Calculated properties

With GLLB-SC, we obtain for orthorhombic BeCd2HgSe4 in Pmm2, No. 25 a hole mass (harmonic mean over directions) of 0.271 m_e.
Calculations on alpha-molybdenum ditelluride (1 GPa) with r²SCAN+rVV10 yield a calculated smallest direct gap of 1.102 eV. In experiments on MoTe2 (P63/mmc) at ambient pressure, the smallest direct gap is 1.03 eV (room-temperature photoluminescence).
With GGA-PBE, we obtain for Mg2SSe in R3m a volume of 24.9 Å³ per atom.
Calculations on Fe3Ni in Pm-3m with MS2 (remark: doubtful) yield a density of states within about 0.2 eV of the Fermi level of 1.305 states/eV per atom and a mean Fermi velocity of 3.155 10⁵ m/s.
With GGA-PBEsol, we obtain for Pd3Ga7 in Im-3m a formation energy of -0.46 eV per atom.
Calculations on tetragonal HfZrTi2O8 in P422, No. 89 (uniaxial [110] strain of -4.5%) with GGA-PBEsol yield an electron effective mass of 3.23 electron masses.
Calculations on tetragonal GeSi7 in P-4m2, No. 115 ((001) in-plane biaxial strain of -1%) with GFN1-xTB (tight binding) yield a volume of 22.0 Å³ per atom.
Calculations on Pb2SeTe in R-3m with GGA-PBEsol yield a volume of 30.8 Å³ per atom.
With GW (G0W0@PBE), we obtain for alpha-cristobalite SiO2 in P41212 a calculated band gap of 8.71 eV. Measurements on SiO2 (phase not stated) find a band gap of 9.0 eV (300 K).
With GGA-PBE, we obtain for monoclinic Co3Ni3Sn4TeS3 in Cm, No. 8 (uniaxial [010] strain of -2.4%) a density of states within about 0.4 eV of the Fermi level of 0.643 states/eV per atom, an energy relative to the unstrained cell of 3.372 meV/atom and a uniaxial stress, positive in tension of -2.833 GPa.
With HSEsol, we obtain for trigonal Cu3In2AlO6 in P-3m1, No. 164 a calculated smallest direct gap of 2.902 eV.
With GGA-PBE, we obtain for tetragonal Cu2NiO3 in P42/mmc, No. 131 (uniaxial [110] strain of -1.2%) a mean transverse strain of 0.505 %.
Calculations on tetragonal InAlSb2 in P-4m2, No. 115 (+2.4% strain along the [001] axis, no transverse cell relaxation) with PBE0 yield a calculated smallest direct gap of 1.731 eV.
With PBE+D3(BJ), we obtain for Ru2Br3I3 in Amm2 (-0.8% biaxial strain in the (100) plane) a density of states within about 0.2 eV of the Fermi level of 0.763 states/eV per atom, an energy relative to the unstrained cell of 0.624 meV/atom and a mean in-plane stress, positive in tension of -0.296 GPa.
Calculations on InAl4 in R-3m with PET-OMat-S (machine-learned potential) yield a shear modulus (Hill average) of 13.62 GPa, a Young's modulus (Hill average) of 37.85 GPa, an elastic constant C11 of 88.22 GPa, an elastic constant C12 of 50.23 GPa, an elastic constant C13 of 39.79 GPa and an elastic constant C33 of 79.61 GPa.
Calculations on a free-standing 2D crystal of Ge2SSe (both in-plane lattice constants changed by -1.2%) with r²SCAN yield an electron affinity of 3.19 eV.